Computed values

Task: estimate the GGA-PBEsol result for AlGaBAs3 (space group Imm2, orthorhombic).
Answer: bulk modulus B_0 86 GPa

Task: estimate the PET-OMat-S (machine-learned potential) result for Cu3AsTe4 (space group I-42m) (remark: without LO-TO splitting).
Answer: highest Γ-point phonon frequency 183 cm-1

In the lab, ZrSiO4 (I41/amd) shows a highest zone-centre phonon of 1008 cm⁻¹ (zircon, tetragonal, Raman spectroscopy).
Task: estimate the r²SCAN result for zircon (ZrSiO4) (remark: without LO-TO splitting).
Answer: highest Γ-point phonon frequency 1012 cm-1

Task: estimate the MACE-MPA-0 (machine-learned potential) result for TaW3Si2C6 (space group P3m1, trigonal) (remark: without LO-TO splitting).
Answer: highest Γ-point phonon frequency 667 cm-1

Task: estimate the r²SCAN result for W3MoN2 (space group Pmm2, orthorhombic).
Answer: computed band-gap energy 0.00 eV

Task: estimate the r2SCAN+rVV10 result for ReMo2SSe5 (space group Cm, monoclinic) (-1.6% biaxial strain in the (001) plane).
Answer: DOS within ~0.2 eV of E_F 0.436 states/eV per atom, E_strain 5.114 meV per atom and average in-plane stress (tensile positive) -2.626 GPa

Task: estimate the SOGGA result for MgBe2ZnS4 (space group P-42m) (+2% biaxial strain in the (001) plane).
Answer: cell volume per atom 17.5 Å³ per atom

Task: estimate the HISS result for Ga5MgO8 (space group F-43m, cubic).
Answer: DOS within ~0.4 eV of E_F 0.080 states/eV per atom

Q: What does PET-MAD-S 1.6 (machine-learned potential) give for CaNaRb2F6 (space group Fm-3m, cubic) (at 6 GPa)?
A: The cell volume per atom is 15.3 Å³ per atom.

Q: What does PBE0 give for Mo2SrBaO8 (space group Pm, monoclinic)?
A: The cell volume per atom is 16.7 Å³ per atom.

Q: What does SevenNet-0 (machine-learned potential) give for CuAuNa2Se2 (space group C2/m, monoclinic) (remark: without LO-TO splitting)?
A: The highest Γ-point phonon frequency is 284 cm-1.

Task: estimate the r2SCAN+rVV10 result for AlFe2 (space group I4/mcm, tetragonal).
Answer: cell volume per atom 12.9 Å³ per atom

Task: estimate the GGA-PBEsol result for Sr2GeO4 (space group Ama2, orthorhombic).
Answer: cell volume per atom 15.3 Å³ per atom

Task: estimate the DFT-LDA result for Fe3Co4Ge (space group P4/mmm) (at 8 GPa).
Answer: DOS within ~0.2 eV of E_F 1.010 states/eV per atom, degree of spin polarisation around E_F -59.47 % and largest local magnetic moment (spin contribution) 2.666 μ_B

Task: estimate the GGA-PBEsol result for Al2ZnRhSr (space group I4mm, tetragonal).
Answer: lowest zone-center optical phonon frequency (negative if imaginary) 108.9 cm-1

Task: estimate the GGA-PBEsol result for OsNb2 (space group P-3m1, trigonal).
Answer: cell volume per atom 16.1 Å³ per atom

Q: What does rev-vdW-DF2 give for Ti3Rh2Pt (space group P4/mmm)?
A: The cell volume per atom is 14.9 Å³ per atom.

Q: What does PET-OMAD-S (machine-learned potential) give for InAg4 (space group I4/m, tetragonal)?
A: The Hill-averaged shear modulus G_H is 27.33 GPa, the VRH-averaged elastic modulus E is 74.82 GPa, the second-order elastic constant C11 is 126.2 GPa, the second-order elastic constant C12 is 75.27 GPa, the second-order elastic constant C13 is 84.19 GPa and the second-order elastic constant C33 is 116.9 GPa.

Task: estimate the DFT-LDA result for SnSi4 (space group Imm2, orthorhombic) (on the lattice of GeSi4) (remark: doubtful: the gap is so narrow that the bands may be crossed or inverted).
Answer: computed band-gap energy 0.13 eV

Experimentally, unstrained GaS (P63/mmc) has a volume of 21.57 Å³/atom (diffraction).
Task: estimate the rev-vdW-DF2 result for beta-GaS (-1.5% uniaxial strain along [0001]).
Answer: cell volume per atom 21.4 Å³ per atom

Task: estimate the PET-OMat-S (machine-learned potential) result for BAl2N3 (space group Cc, monoclinic).
Answer: cell volume per atom 8.9 Å³ per atom

Task: estimate the GFN1-xTB (tight binding) result for wurtzite GaAs (space group P63mc) (+4.5% shear strain between [0001] and [11-20]).
Answer: E_strain 3.508 meV per atom and τ_shear 1.075 GPa

Q: What does GGA-PBEsol give for K4SiGeP4 (space group I222, orthorhombic) (-1% uniaxial strain along [001])?
A: The E_strain is 0.355 meV per atom and the uniaxial stress (tension positive) is -0.423 GPa.

Q: What does GGA-PBEsol give for Ti2Te (space group P63/mmc, hexagonal)?
A: The computed band-gap energy is 0.00 eV.